Cu3Pd4Ge (I4/mmm, tetragonal), +2.4% biaxial strain in the (001) plane | MACE-MPA-0 (machine-learned potential) | atomic volume 14.1 Å³/atom
AgPd2W (P4/mmm, tetragonal), at 16 GPa | PET-OMat-S (machine-learned potential) | atomic volume 14.9 Å³/atom
GeSnC2 (P3m1) | r2SCAN | DOS near EF (about ±0.4 eV) 0.091 states/eV per atom
Ru4Sc3Sb (R-3m, rhombohedral) | SevenNet-0 (machine-learned potential) | K0 165 GPa
AlCr2YO6 (R3, rhombohedral) | r²SCAN+rVV10 | atomic volume 10.3 Å³/atom
C6H18B3Cl6N3Ge3 (R3c, rhombohedral) | DD-RSH-CAM | computed minimum vertical band gap 8.287 eV
BiAg2AsSe4 (Imma, orthorhombic) | PBEsol | DOS near EF (about ±0.4 eV) 0.175 states/eV per atom
ordered HgS0.5Se0.5 (I41/amd, tetragonal) | PBEsol | E_f -0.07 eV per atom
PdCuGa2 (P4/mmm) | r²SCAN+SOC | E_f -0.29 eV per atom
Cr2AlTiN4 (Pmm2, orthorhombic), at 4.5 GPa | PBEsol | net spin moment 0.59 μB per atom
SrMoO4 (I41/amd) | LAK | atomic volume 17.0 Å³/atom [measured: SrMoO4 (I41/a): volume = 14.71 Å³/atom (diffraction)]
MnIrO4 (P21) | LDA | net spin moment 0.39 μB per atom
In2Sc6N (Fm-3m, cubic) | r2SCAN | atomic volume 20.3 Å³/atom
beta-GaCo, +0.75% biaxial strain in the (111) plane | r2SCAN | a-axis length 2.854 Å | crystal density 9.193 g/cm3 | mean nearest-neighbor separation 2.451 Å | shortest center-to-vertex distance in the Ga coordination polyhedron 2.451 Å | longest center-to-vertex distance in the Ga coordination polyhedron 2.478 Å | out-of-plane strain normal to (111) -0.485 % [measured: unstrained GaCo (CsCl (B2) type, Pm-3m): a = 2.87 Å]
GaCoMnTi (F-43m, cubic), -1.6% biaxial strain in the (001) plane | MACE-MPA-0 (machine-learned potential) | energy difference ΔE with respect to the unstrained lattice 3.870 meV/atom | mean in-plane normal stress in the tension-positive convention -2.966 GPa
ordered NaCdGe0.5Sn0.5 (P-6m2, hexagonal), on the lattice of Na2Zn2GeSn | HSE06 | computed energy gap 0.00 eV
CuMo2Al3 (P4/mmm, tetragonal) | PBEsol | K0 148 GPa
Sn2Cu3Co3 (Pmmm, orthorhombic), +2% uniaxial strain along [010] | vdW-DF-cx | DOS near EF (about ±0.2 eV) 1.026 states/eV per atom | spin polarisation near the Fermi level -47.04 % | maximum site-projected spin moment 0.920 μ_B
Au4PdCa5 (P4/mmm, tetragonal) | HISS | computed energy gap 0.00 eV
MnNi5 (P-62m), -0.75% biaxial strain in the (0001) plane | HSE06 (remark: doubtful) | atomic volume 11.5 Å³/atom
Bi2NiHf6 (P-62m, hexagonal) | r2SCAN | DOS near EF (about ±0.2 eV) 0.561 states/eV per atom
guanajuatite (Bi2Se3), +1.5% biaxial strain in the (001) plane, other dimensions held | PBEsol+D3(BJ) | computed minimum vertical band gap 0.895 eV [measured: unstrained Bi2Se3 (R-3m): band gap = 0.3 eV (298 K)]
HfCrRuAl (F-43m), +0.8% biaxial strain in the (111) plane | r2SCAN | a-axis length 6.303 Å | crystal density 9.510 g/cm3 | mean nearest-neighbor separation 2.704 Å | shortest center-to-vertex distance in the Ru coordination polyhedron 2.700 Å | longest center-to-vertex distance in the Ru coordination polyhedron 2.739 Å | out-of-plane strain normal to (111) -0.406 %
Cs2SnF6 (Fm-3m) | GW (G0W0 from r²SCAN) | computed minimum vertical band gap 10.14 eV
Ru6AlSi (P4/mmm) | PET-OMat-S (machine-learned potential) | min. optical phonon freq. at Γ (imag. as negative) -54.31 cm-1
GaPtV (Cmcm, orthorhombic) | PBEsol | K0 188 GPa
In6AsSb5 (Pmmm, orthorhombic) | PBEsol | E_f 0.08 eV per atom
ZnTe (P63mc), -1% biaxial strain in the (0001) plane | HSE06@PBE | computed minimum vertical band gap 2.142 eV [measured: unstrained ZnTe (F-43m): band gap = 2.26 eV]
PbIn2O4 (Fd-3m) | r2SCAN | E_f -1.65 eV per atom
NbTi4N4 (I4/m, tetragonal) | rev-vdW-DF2 | atomic volume 10.7 Å³/atom
AgF3 (C2/m, monoclinic) | r²SCAN+D3(BJ) (remark: doubtful: a missing or small moment may come from starting with too little spin, or none) | DOS near EF (about ±0.2 eV) 0.487 states/eV per atom
MoCr2S2Se4 (P3m1, trigonal) | vdW-DF-cx (remark: doubtful: it includes the strain energy of another functional's geometry) | E_f -0.72 eV per atom